{"compound": "anatase-type stannic oxide", "expt.": "SnO2 (P42/mnm): volume = 11.92 Å³/atom (diffraction)", "method": "PET-OMAD-S+D3(BJ) (machine-learned potential)", "volume [Å³ per atom]": 13.5}
{"compound": "HfVN2", "space_group": "P4/mmm", "method": "PET-OMat-S (machine-learned potential)", "remark": "not the ground state", "shear modulus (Hill average) [GPa]": 133.1, "Young's modulus (Hill average) [GPa]": 336.8, "elastic constant C11 [GPa]": 409.8, "elastic constant C12 [GPa]": 198.4, "elastic constant C13 [GPa]": 98.55, "elastic constant C33 [GPa]": 541.5}
{"compound": "HgBa2CoO4", "space_group": "P4/mmm", "system": "-0.75% uniaxial strain along [100]", "method": "PET-OMat-S (machine-learned potential)", "energy relative to the unstrained cell [meV/atom]": 0.294, "uniaxial stress, positive in tension [GPa]": -0.639}
{"compound": "Mg2GeZnO4", "space_group": "R3m", "system": "on the lattice of Mg2CdZnO4", "method": "HSE03", "calculated band gap [eV]": 2.50}
{"compound": "LiNbO3", "space_group": "Amm2", "expt.": "LiNbO3 (R3c): optical gap = 3.78 eV", "method": "DFT-HSE06", "calculated band gap [eV]": 3.93}
{"compound": "wurtzite cadmium selenide", "space_group": "P63mc", "expt.": "band gap = 1.74 eV (300 K)", "method": "DFT-HSE06", "calculated band gap [eV]": 1.31}
{"compound": "sodium antimonate", "space_group": "P4/mbm", "expt.": "NaSbO3 (R-3): volume = 12.92 Å³/atom (diffraction)", "method": "MACE-MPA-0 (machine-learned potential)", "volume [Å³ per atom]": 11.9}
{"compound": "1T-PtSe2", "space_group": "P-3m1", "expt.": "volume = 20.18 Å³/atom (diffraction)", "method": "DFT (LDA)", "volume [Å³ per atom]": 19.1}
{"compound": "ordered Mg0.5Zn0.5O", "space_group": "Pmc21", "system": "+1.5% shear strain between [001] and [100]", "method": "PET-MAD-S 1.6 (machine-learned potential)", "energy relative to the unstrained cell [meV/atom]": 0.433, "shear stress [GPa]": 0.731}
{"compound": "In2Ga2SeTe3", "space_group": "Fmm2", "system": "+4.5% uniaxial strain along [010]", "method": "DFT-PBE", "energy relative to the unstrained cell [meV/atom]": 4.796, "uniaxial stress, positive in tension [GPa]": 1.106}
{"compound": "Rb2CuSbBr6", "space_group": "P-3m1", "method": "DFT-PBEsol", "density [g/cm³]": 4.450, "mean distance to the nearest neighbour [Å]": 2.912, "lattice constant a [Å]": 7.539, "lattice constant c [Å]": 6.335, "mean distance from the Br site to its 2 nearest neighbours [Å]": 2.734}
{"compound": "ordered Ge0.7Si0.3", "space_group": "R3m", "system": "-0.5% biaxial strain in the (11-20) plane", "method": "GFN1-xTB (tight binding)", "volume [Å³ per atom]": 23.5}
{"compound": "1T-niobium ditelluride", "space_group": "P-3m1", "method": "DFT (LDA)", "density of states within about 0.2 eV of the Fermi level [states/eV per atom]": 0.659}
{"compound": "HfSSe", "space_group": "C2/m", "system": "+0.75% shear strain between [010] and [001]", "method": "GW (G0W0 from PBE)", "calculated band gap [eV]": 1.11}
{"compound": "Zn3S2Se", "space_group": "P31m", "method": "PET-OMat-S (machine-learned potential)", "energy of formation [eV per atom]": -0.77}
{"compound": "Zn6GaBi", "space_group": "R-3m", "method": "PET-MAD-S 1.6 (machine-learned potential)", "volume [Å³ per atom]": 18.1}
{"compound": "iron(II) chloride", "space_group": "R-3m", "expt.": "saturation moment per atom = 1.467 μB (single crystal, in a saturating field, 4.2 K, saturation magnetisation above the metamagnetic transition)", "method": "LDA (VWN)", "net moment [μB per atom]": 1.33}
{"compound": "Al2S2Te", "space_group": "I41md", "method": "SevenNet-0 (machine-learned potential)", "energy of formation [eV per atom]": -0.92}
{"compound": "L21-TiNi2Al", "expt.": "a = 5.87 Å, density = 6.38 g/cm³ (DO3)", "method": "DFT-PBEsol", "lattice constant a [Å]": 5.826, "density [g/cm³]": 6.458, "mean distance to the nearest neighbour [Å]": 2.523}
{"compound": "6H-rubidium magnesium fluoride", "system": "-1.2% biaxial strain in the (0001) plane", "expt.": "unstrained RbMgF3 (6L hexagonal perovskite, P63/mmc): a = 5.857, c = 14.259 Å", "method": "DFT-PBEsol", "lattice constant a [Å]": 5.759, "lattice constant c [Å]": 14.33, "density [g/cm³]": 4.036, "mean distance to the nearest neighbour [Å]": 2.168, "shortest distance from Rb to its first shell of neighbours [Å]": 2.864, "longest distance from Rb to its first shell of neighbours [Å]": 3.037}
{"compound": "ordered In1.5Ga0.5O3", "space_group": "R3", "method": "DFT-PBE", "lattice constant a [Å]": 5.449, "lattice constant c [Å]": 14.43, "density [g/cm³]": 6.849, "mean distance to the nearest neighbour [Å]": 2.074}
{"compound": "Ga4Al3As7", "space_group": "R3m", "system": "R3m order with 29% unlike pairs", "method": "GFN1-xTB (tight binding)", "volume [Å³ per atom]": 23.0}
{"compound": "molybdenum diphosphide", "space_group": "C2/m", "method": "DFT-PBE", "density of states within about 0.2 eV of the Fermi level [states/eV per atom]": 0.227}
{"compound": "InS", "system": "sheet, +1.6% biaxial strain in its plane", "method": "PBE+D3", "calculated smallest direct gap [eV]": 1.638}